Within GFN1-xTB (tight binding), anti-CdI2-type Ti2O (P-3m1) (at 4 GPa) is found to have a density of states N(E) averaged over approximately E_F ± 0.2 eV of 1.935 states/eV per atom and a Fermi-surface average of v_F of 0.823 10⁵ m/s.

TiTaMo₂ (P4/mmm, No. 123) (fixed TiTaRu₂ cell) was studied in PBEsol, where its density of states N(E) averaged over approximately E_F ± 0.2 eV equals 1.111 states/eV per atom and its Fermi-surface average of v_F equals 4.820 10⁵ m/s.

TiNb (Cmmm) was studied in optB86b-vdW, where its volume equals 17.2 Å3/atom.

Sn3Si (P-4m2) was studied in PBE, where its theoretical E_gap equals 0.00 eV.

WPt₆Al₆ (Cm, No. 8) ((001) plane strained biaxially by -3%, remaining dimensions unchanged) was studied in PBEsol, where its density of states N(E) averaged over approximately E_F ± 0.4 eV equals 0.388 states/eV per atom, its energy difference ΔE with respect to the unstrained lattice equals 35.14 meV/atom and its average in-plane stress (σ_xx + σ_yy)/2 (tensile > 0) equals -12.43 GPa.

Within PBE+U, Fe₄O₃F₅ (Cmcm, No. 63) is found to have a heat of formation of -2.21 eV/atom.

Within Tersoff (force field), ZnO (F-43m) (-3% biaxial strain in the (110) plane) is found to have a volume of 11.6 Å3/atom. In the lab, unstrained ZnO (P63mc) shows a volume of 11.90 Å³/atom (293 K, diffraction).

ZrNbMo₂Si₄ (Pmmm, No. 47) was studied in PBE (remark: doubtful: it includes the strain energy of another functional's geometry), where its heat of formation equals -0.20 eV/atom.